Pt2GaI5Cl2 in I41 | HSE06 | calculated energy band gap 1.69 eV
rubidium lead fluoride (RbPbF3) in Pmmn, No. 59 | r2SCAN | ΔH_f -2.66 eV atom⁻¹
LiCaNiF6 in C2/c | r2SCAN | ρ 3.41 g/cm^3 | energy relative to competing phases 10 meV per atom | atomisation energy per atom 4.51 eV atom⁻¹
strontium silicide (Sr2Si) in P-62m, No. 189 | PBE | calculated energy band gap 0.00 eV
scandium niobium manganese germanide (ScNbMn2Ge2) in Pmn21, No. 31 | PBE | magnetic moment per atom 0.00 Bohr magnetons per atom
lithium lutetium copper arsenide (Li7Lu3Cu2As6) in P-3m1, No. 164 | r2SCAN | atomic volume 16.3 Å³ per atom
bismuth iodide (BiI) in P21/m, No. 11 | r2SCAN+rVV10 | atomic volume 41.1 Å³ per atom [experiment: BiI (C2/m): volume = 39.31 Å³/atom (diffraction)]
magnesium cobalt oxide (Mg2Co3O8) in P-1, No. 2 | r2SCAN+U | ΔH_f -1.58 eV atom⁻¹
FeAu(CO3)2 in P-1, No. 2 | r2SCANh | atomic volume 11.8 Å³ per atom
V2WC2 in Cmcm | r2SCAN | magnetic moment per atom 0.00 Bohr magnetons per atom
SrPd intermetallic in Pnma, No. 62 | r2SCAN | ρ 5.93 g/cm^3 | energy relative to competing phases 8 meV per atom | atomisation energy per atom 3.54 eV atom⁻¹ | N(E_F) 0.16 per eV per atom
alpha-Rh2O3, ISPIN = 1 | r2SCAN | ρ 7.97 g/cm^3 | atomisation energy per atom 4.77 eV atom⁻¹ [experiment: Rh2O3 (hexagonal, R-3c): density = 8.2 g/cm³ (298 K)]
CaB2S4 in I-4, No. 82 | HSE06 | calculated smallest direct band-gap energy E_g,dir 4.66 eV
lithium copper sulfide (LiCuS) in P4/nmm, No. 129 | HSE06 | calculated energy band gap 2.56 eV [experiment: LiCuS (phase not stated): optical gap = 2.0 eV (indirect transition assumed, sputtered film, optical transmission and reflection)]
calcium copper manganese oxide (Ca2CuMnO5) in Pmmm, No. 47 | r2SCAN+U | atomic volume 11.4 Å³ per atom
hafnium tantalum nitride (Hf4Ta3N8) in R3m, No. 160, ISPIN = 1 | r2SCAN | ρ 12.99 g/cm^3 | atomisation energy per atom 7.39 eV atom⁻¹ | N(E_F) 0.239 per eV per atom